DFT results

formula; symmetry; system; theory; remark; result; measured
Li5SbTe; I41md; -; r²SCAN+rVV10; -; atomic volume 19.8 Å3/atom; -
AuIn2 intermetallic; Fm-3m; -; DFT (r2SCAN); -; mean formation energy of a set of vacancies 0.74 eV; -
potassium hafnium nitride (KHf3N4); R-3m; -; DFT (r2SCAN); -; formation enthalpy -1.66 eV/atom; -
Magnéli phase Ti8O15; -; -; r²SCAN+U; -; "G 96 GPa; Young's modulus (Y) 248 GPa"; -
(001) AlYSr4O6Cl2 surface; Pmma; -; band alignment in G0W0 (on r²SCAN's bands); -; "E_vac − E_VBM (G0W0, lowest-energy surface) 7.35 eV; EA (G0W0, most stable surface) 1.28 eV"; -
cobalt manganese vanadium oxide (CoMn2V3O8); R-3m; (0001) face; RPBE; relaxed again into space group C2; "RPBE adsorption energy of O 0.59 eV; ΔE_CO* (RPBE) -1.80 eV; RPBE adsorption energy of O relative to that of CO 2.38 eV"; -
zinc indium gallium oxide (ZnInGaO4); R3m; -; DFT (r2SCAN); -; "G 64 GPa; Young's modulus (Y) 171 GPa"; -
ZnTi3C2 MAX phase; -; -; DFT (r2SCAN); -; calculated energy gap 0.00 eV; -
niobium iron silicide (NbFeSi2); Pbam; -; DFT (r2SCAN); -; "largest local moment 1.41 Bohr magnetons; volume magnetization μ_0M 0.00 T; magnitude of the spin polarization at the Fermi level 0.00 %; FM stabilisation energy against the most favourable competing order -13 meV per magnetic atom"; -
thallium scandium oxide (TlSc3O6); Ia-3; -; DFT (r2SCAN); -; atomic volume 12.7 Å3/atom; -
sodium barium bismuth selenide (NaBa2BiSe); P63/mmc; -; DD-r²SCANH with spin-orbit coupling; -; calculated energy gap 1.09 eV; -
bismuth magnesium sulfide (Bi4MgS7); C2/m; -; r²SCAN+rVV10; -; atomic volume 24.4 Å3/atom; -
magnesium hafnium beryllium boride (Mg3HfBe2B26); P-1; -; DFT (r2SCAN); -; "density 3.43 g/cc; formation energy ΔE_cp relative to the most competing phases 94 meV/atom; E_coh 5.77 eV/atom"; -
tantalum tungsten nitride (TaWN2); C2/m; -; DFT (r2SCAN); -; "G 193 GPa; Young's modulus (Y) 485 GPa"; -
GeTe3; Pmm2; -; r²SCAN+rVV10; -; "elongation of the equilibrium crystal shape 1.15; flatness of the Wulff construction 1.08; dominant facet family's share of the equilibrium crystal shape (ECS) area 26 %; weighted surface energy of the Wulff shape 0.30 J/m²; 5 nm particle formation energy 0.129 eV/atom; sphericity of the Wulff shape 0.95"; -
potassium ruthenium gallium arsenide (KRu4Ga2As2); I4/mmm; (001) face; r²SCAN+rVV10; -; surface formation energy 0.55 J/m²; -
Cs2Co6Ni9In13Sb4; R-3m; -; r²SCAN+rVV10; -; "density 7.78 g/cc; formation energy ΔE_cp relative to the most competing phases 101 meV/atom; E_coh 3.72 eV/atom; electronic density of states at the Fermi level N(E_F) 0.39 per eV per atom"; -
(111) MgCu4Sn-type Ni4MgLu surface; -; -; RPBE; -; "RPBE adsorption energy of H -0.72 eV; RPBE adsorption energy of N -0.63 eV; hydrogen adsorption energy minus nitrogen adsorption energy calculated with the RPBE functional -0.09 eV"; -
Ag2GeSe2S; Cmc21; -; r²SCAN+rVV10; -; atomic volume 23.9 Å3/atom; -
indium gallium oxide (In4Ga2O9); Cmcm; -; hybrid DFT (HSE06); -; atomic volume 12.1 Å3/atom; -
Nb2Au2Hg7Pb5S4; P3m1; -; DFT (r2SCAN); the magnetic order is undecided; "largest local moment 0.23 Bohr magnetons; volume magnetization μ_0M 0.02 T; magnitude of the spin polarization at the Fermi level 28 %; FM stabilisation energy against the most favourable competing order 0.0 meV per magnetic atom"; -
lanthanum palladium thorium sulfide (La3Pd12ThS16); Fm-3; -; DFT (r2SCAN); -; net spin moment 0.00 μ_B/atom; -
ZnCu2GeO4; I-42d; -; hybrid DFT (HSE06); -; net spin moment 0.00 μ_B/atom; -
CoNi2Os2Pt4 intermetallic; I4/mmm; -; DFT (r2SCAN); -; "density 18.12 g/cc; formation energy ΔE_cp relative to the most competing phases 58 meV/atom; E_coh 5.94 eV/atom; electronic density of states at the Fermi level N(E_F) 1.02 per eV per atom"; -
lithium aluminum arsenide (LiAlAs); P-3m1; -; DFT (r2SCAN); -; "hydrogenic donor binding energy 34.8 meV; donor Bohr radius 16.5 Å; static dielectric constant for point-charge screening 12.4"; -
vanadium oxide (VO); C2/m; -; r²SCAN+U; -; bulk modulus B 172 GPa; -
Ti2Ir2PtZn intermetallic; C2/m; (001) face; DFT-PBEsol; -; electron work function 4.78 eV; -
Tl4Sr8PdUNb10O40; P4/m; -; r²SCANh; -; formation enthalpy -2.83 eV/atom; -
copper palladium oxide (CuPdO2); Pmna; -; DFT (r2SCAN); -; "largest local moment 0.58 Bohr magnetons; volume magnetization μ_0M 0.00 T; FM stabilisation energy against the most favourable competing order -50 meV per magnetic atom"; -
brannerite-type V2MgO6; C2/m; -; r²SCAN+rVV10; -; atomic volume 10.9 Å3/atom; volume = 11.28 Å³/atom (diffraction)
thallium lead chloride (TlPbCl3); Pnma; -; r²SCAN+rVV10; -; net spin moment 0.00 μ_B/atom; -
magnesium palladium oxide (Mg2PdO4); P4122; -; DFT (r2SCAN); -; "density 4.79 g/cc; formation energy ΔE_cp relative to the most competing phases -19 meV/atom; E_coh 4.65 eV/atom"; -